Calculated properties

SrAu3(11-20) slab in R-3m, slab thickness = 11.7 Å by HISS → computed E_gap 0.00 eV
NaMg2AlS4 in I-42m, (100) surface, 15.0 Å film by HISS → computed E_gap 3.58 eV
Mg2Cd2ZnS5 in Cm by r²SCAN → computed E_gap 2.53 eV
vanadium(III) chloride in C2/m, 2D form, 2-layer stack by PBEsol+DMFT → computed E_gap 0.40 eV [measured: VCl3 (R-3): band gap = 2.08 eV (film, 1 layer, 4.3 K, scanning tunnelling spectroscopy)]